Compound & Symmetry & System & Theory & Remark & Result & expt. \\
\hline
Mg$_{4}$CoPt$_{4}$Sn$_{6}$ & R3m & - & PBE & - & V/N 21.2 A^3/atom & - \\
Ga3InN4 & P-43m & - & PBEsol & - & bulk modulus B$_{0}$ 171 GPa & - \\
SnSiGe$_{2}$ & R3m & -1% biaxial strain parallel to (0001) & PBEsol & - & V/N 24.4 A^3/atom & - \\
tantala & Cmmm & +2% (100) biaxial strain, out-of-plane dimension fixed & PBE & doubtful & electron band mass 0.43 m_e & - \\
Fe$_{2}$Co$_{3}$Pt & Cmmm & - & EAM (force field) & doubtful: the cell is unstable against strain in DFT & Hill shear modulus 77.81 GPa; Young's modulus (Voigt–Reuss–Hill average) 209.4 GPa; Poisson's ratio (Hill) 0.345; isotropic aggregate V$_{P}$ 5.306 km s⁻¹; transverse acoustic velocity v$_{T}$ in polycrystalline form 2.578 km s⁻¹; Debye temperature Θ$_{D}$ from the average sound velocity 382.9 K & - \\
Mn$_{2}$FeCo & Pmm2 & uniaxial strain ε = -2% along [001] & PBE & doubtful & V/N 10.3 A^3/atom & - \\
Ru$_{3}$Co$_{2}$Cu & Pm & - & PBE & - & minimum distance from Co to its nearest neighbors 2.486 Å; longest Co–neighbour distance in the first coordination sphere 2.742 Å & - \\
rock-salt AgCl & Fm-3m & +1.6% uniaxial strain along [001] & PBE & - & calculated density 5.385 g/cm^3; mean distance to the closest neighbouring atom 2.786 Å; minimum distance from Ag to its nearest neighbors 2.786 Å; longest Ag–neighbour distance in the first coordination sphere 2.848 Å; mean transverse strain ε$_{trans}$ -0.614 % & unstrained AgCl (Fm-3m): density 5.56 g/cm³ (single crystal, 293 K) \\
marcasite-type ruthenium diarsenide & - & +2% biaxial strain parallel to (001) & PBE & doubtful & hole effective mass (harmonic mean over directions) 1.080 m_e & - \\
scandium tantalate & P-4m2 & at 4 gigapascals & GW (G0W0 from PBE) & - & calculated E$_{g}$ (direct) 4.303 eV & - \\
CoPt$_{3}$GeSi$_{3}$ & Pm & at 2 gigapascals & PBE & - & calculated E$_{g}$ 0.00 eV & - \\
InS & - & sheet & PBE+D4 & - & CBM depth below vacuum 4.72 eV & - \\
rock-salt indium nitride & - & in the unit cell of ScN & PBEsol & - & mean distance to the closest neighbouring atom 2.232 Å; average nearest-neighbor distance at the 6-coordinate In site 2.232 Å & - \\
tungsten mononitride & P6$_{3}$/mmc & +3% biaxial strain parallel to (0001) & r2SCAN & - & calculated E$_{g}$ 0.00 eV & - \\
Ba$_{3}$Rh$_{2}$MnO$_{9}$ & P6$_{3}$/mmc & - & PBE+U & - & magnetic moment 0.00 μ_B/atom & - \\
Ga$_{3}$AlN$_{2}$P$_{2}$ & Cmm2 & - & PBEsol & doubtful & Hill shear modulus 63.41 GPa; Young's modulus (Voigt–Reuss–Hill average) 161.6 GPa; Poisson's ratio (Hill) 0.275; empirically estimated Vickers hardness 9.575 GPa; isotropic aggregate V$_{P}$ 6.773 km s⁻¹; transverse acoustic velocity v$_{T}$ in polycrystalline form 3.776 km s⁻¹ & - \\
HfNbTi$_{2}$O$_{8}$ & Cm & +1.5% (001) biaxial strain, out-of-plane dimension fixed & PBE & doubtful & mean density of states in a window of roughly ±0.4 eV centred on E$_{F}$ 0.370 states/eV per atom & - \\
V$_{2}$TaMoO$_{8}$ & Cmmm & - & MS2 & - & magnetic moment 0.42 μ_B/atom & - \\
iron monosilicide & P6/mmm & - & PBE & - & formation enthalpy -0.31 eV per atom & FeSi (P213): formation enthalpy -19.2 kcal/mol, or -0.416 eV/atom (298 K, listed as formation energy) \\
OsSe2 & Pnnm & on the lattice of FeSe2 & PBEsol & - & bulk modulus B$_{0}$ 309 GPa & - \\
LaLuAl$_{2}$O$_{6}$ & Imm2 & - & PBE & - & min. optical phonon freq. at Γ (imag. as negative) -56.20 cm⁻¹; mean electronic dielectric constant ε$_{∞}$ 4.410; direction-averaged n(0) 2.100 & - \\
rock-salt sodium chloride & - & - & PBE0@PBE & - & calculated E$_{g}$ 7.08 eV & band gap 9.1 eV \\
L12 ScIn$_{3}$ & - & -0.5% biaxial strain parallel to (111) & PBEsol & - & V/N 22.0 A^3/atom & unstrained ScIn3 (Pm-3m): volume 22.18 Å³/atom (diffraction) \\
WO3 & P4/nmm & -1% biaxial strain in the (110) plane & PBE & - & unit-cell parameter a 5.318 Å; lattice constant c 3.958 Å; calculated density 6.877 g/cm^3; mean distance to the closest neighbouring atom 1.826 Å; longest W–neighbour distance in the first coordination sphere 1.910 Å & unstrained WO3 (P21/c): density 7.16 g/cm³; unstrained WO3 (α (tetragonal), P4/nmm): a = 5.25, c = 3.915 Å (phase stable 720 to 900 C) \\